crystal	space group	case	functional	remark	result	lab value
Ta₂ZnGa₂Al₃	P4̄m2, #115	-	r²SCAN	-	formation energy -0.3 eV/atom	-
MgZr₅In₃	P6₃/mcm, #193	-	r²SCAN	-	density 6.86 g/cm³; energy above competing phases 8 meV/atom; cohesive energy 4.48 eV/atom; states at Fermi level 0.74 per eV per atom	-
GeSbSe	Pnna, #52	-	HSE06+D3	-	computed least direct gap 1.55 eV; density 5.46 g/cm³; energy above competing phases 54 meV/atom	-
sulvanite-type Cu3TaSe4	P-43m	-	r2SCAN+rVV10	-	volume 22 Å³/atom	-
Al6C3N2	R-3m	-	r²SCAN	-	electronic permittivity by r2SCAN 6.08	-
Ag₃P₁₁	Cm, #8	-	r²SCAN	-	shear modulus 36 GPa; Young's modulus 90 GPa	-
Ag₂WSe₄	I4̄2m, #121	-	PBEsol, with HSE06's band energies	-	weighted electron mobility, the mobility times the density-of-states mass to the power 3/2 95 cm²/(V s); electron mobility along c, where the crystal is tetragonal, trigonal or hexagonal 60 cm²/(V s)	-
La₃NS₃	Pnma, #62	-	HSE06	-	lattice thermal conductivity in its best direction at 300 K by the Boltzmann equation in HSE06 3.46 W/(m K)	-
Li₂SO₄	P2₁/c, #14	-	G0W0@r2SCAN, before the exciton	-	computed band gap by G0W0, before the exciton 9.90 eV	-
BaMg₂Sb₂	P3̄m1, #164	-	HSE06	-	computed band gap 1.4 eV	-
Ca₅Al₂Sb₆	Pbam, #55	start: r²SCAN	GW (G0W0@r2SCAN)	-	computed band gap 0.8 eV	band gap = 0.5 eV
YAlC	Cmcm, #63	-	phonons alone in r2SCAN, at 300 K	-	mean free path of electrons at 300 K in r2SCAN, with any correction for spin-orbit coupling 20.3 nm; phonon-limited resistivity at 300 K in r2SCAN, with any correction for spin-orbit coupling 22.11 μΩ cm	-
Cs₂Mg₃Te₄	Ibam, #72	-	r2SCAN+rVV10 with independent particles and HSE06's gap, at long wavelengths	-	long-wave birefringence by independent particles 0.002; long-wave refractive index by independent particles 2.18	-
ordered CdSe₀.₇₅S₀.₂₅	Pmn2₁, #31	temperature: 300, mass of: S, mass: 79.0	Boltzmann equation in r2SCAN+rVV10, with S's mass set to 79	-	mean lattice thermal conductivity at 300 K by the Boltzmann equation in r2SCAN, with one element's mass changed 4.73 W/(m K); lattice thermal conductivity in its best direction at 300 K by the Boltzmann equation in r2SCAN, with one element's mass changed 4.98 W/(m K); lattice thermal conductivity in its worst direction at 300 K by the Boltzmann equation in r2SCAN, with one element's mass changed 4.46 W/(m K); ratio of the best direction's lattice thermal conductivity to the worst's at 300 K by the Boltzmann equation in r2SCAN, with one element's mass changed 1.12; mean lattice thermal conductivity with one isotope of each element at 300 K by the Boltzmann equation in r2SCAN, with one element's mass changed 4.80 W/(m K); mean width of the phonons, as a share of their frequency, at 300 K by the Boltzmann equation in r2SCAN, with one element's mass changed 2.60 %	-
ordered Mg₀.₅Hg₀.₅Te	I4̄2d, #122	temperature: 300	PBEsol	-	lattice thermal conductivity along c at 300 K by the Boltzmann equation in PBEsol 0.92 W/(m K)	-
ScHf₂N₃	P3̄m1, #164	-	r2SCAN+rVV10	-	width of the clear window above the lowest plasmon 0.18 eV; width of the hyperbolic range of photon energy 0.00 eV; chroma C* 39; lightness L* 95; redness a* -12; yellowness b* 37	-
CuCdAlTe₃	C222₁, #20	-	HSE06	-	computed least direct gap 1.89 eV; density 5.39 g/cm³; energy above competing phases 14 meV/atom	-
Sc₂InC MAX phase	-	-	r2SCAN+rVV10	-	density 4.89 g/cm³; energy above competing phases 6 meV/atom; cohesive energy 5.39 eV/atom; states at Fermi level 0.26 per eV per atom	-
CoSb₂O₆	P4₂/mnm, #136	-	HSE06, on the structure from r2SCAN+U, of the electrons alone, at long wavelengths	-	refractive index 2.028; birefringence 0.102	-
Ba₂NdSbO₆	R3̄, #148	-	r²SCAN	-	volume 16 Å³/atom	Ba2NdSbO6 (Fm-3m): volume = 15.59 Å³/atom (diffraction)
(021) Rb₂BaO₂ surface	Pbcn, #60	-	r²SCAN	-	surface energy 0.3 J/m2	-
chalcopyrite LiAlTe₂	-	temperature: 300, mass of: Li, mass: 107.9	Boltzmann equation in r2SCAN, with Li's mass set to 107.9	-	mean lattice thermal conductivity at 300 K by the Boltzmann equation in r2SCAN, with one element's mass changed 2.78 W/(m K); lattice thermal conductivity in its best direction at 300 K by the Boltzmann equation in r2SCAN, with one element's mass changed 3.02 W/(m K); lattice thermal conductivity in its worst direction at 300 K by the Boltzmann equation in r2SCAN, with one element's mass changed 2.66 W/(m K); ratio of the best direction's lattice thermal conductivity to the worst's at 300 K by the Boltzmann equation in r2SCAN, with one element's mass changed 1.14; mean lattice thermal conductivity with one isotope of each element at 300 K by the Boltzmann equation in r2SCAN, with one element's mass changed 2.83 W/(m K); mean width of the phonons, as a share of their frequency, at 300 K by the Boltzmann equation in r2SCAN, with one element's mass changed 1.56 %	-
KB₆	Pm3̄m, #221	-	r²SCAN	-	least plasma energy over polarisations 4.56 eV; ratio of the second-greatest to the greatest of the three principal plasma energies 1; share of sunlight that a flat surface absorbs 42 %; transmittance of daylight through a film 10 nm thick 96 %; plasmonic quality −ε1/ε2 at 800 nm 4.13; reflectance at 800 nm 85 %	-
Sr₃Ag₂O₅	I4̄m2, #119	temperature: 300	Boltzmann equation in r2SCAN	without scattering by electrons; metallic, and in good metals electrons carry most of the heat; the lattice part leaves out scattering by electrons, so may be too high	mean lattice thermal conductivity at 300 K by the Boltzmann equation in r2SCAN 3.22 W/(m K); lattice thermal conductivity in r2SCAN at 300 K in the worst direction 1.47 W/(m K); ratio of the best direction's lattice thermal conductivity to the worst's at 300 K by the Boltzmann equation in r2SCAN 2.77	-